Computed values

formula, space group, experiment, theory, volume [Å³ per atom]
GdB6, Pm-3m, volume 9.93 Å³/atom (diffraction), HSE06, 9.8
marcasite-type OsP2, Pnnm, volume 14.64 Å³/atom (diffraction), SCAN, 14.6
zabuyelite (Li2CO3), C2/c, volume 9.73 Å³/atom (diffraction), vdW-DF-cx, 9.9
MgB4, Pnma, volume 9.04 Å³/atom (diffraction), rVV10, 9.0